PET-OMat-S (machine-learned potential) run on Ta2Ir5Co [Amm2, no. 38], +1% (001) biaxial strain finished: elastic strain energy = 5.356 meV/atom, ⟨σ∥⟩ (tension positive) = 5.766 GPa
evGW0@r2SCAN run on wolframite-type NiMoO4 [P2/c], -3% biaxial strain in the (001) plane, other dimensions held finished: calculated energy band gap = 2.83 eV [measured: unstrained NiMoO4 (P2/c): band gap 1.7 eV (polycrystal, 295 K, optical reflectance edge)]
HSE06+D3(BJ) run on SrMn2O8 [P-3m1] finished: calculated min. direct gap = 2.954 eV, orientationally averaged effective hole mass (harmonic average) = 2.653 m₀
GGA-PBEsol run on PbCu3O4 [Pc, no. 7] finished: calculated energy band gap = 0.00 eV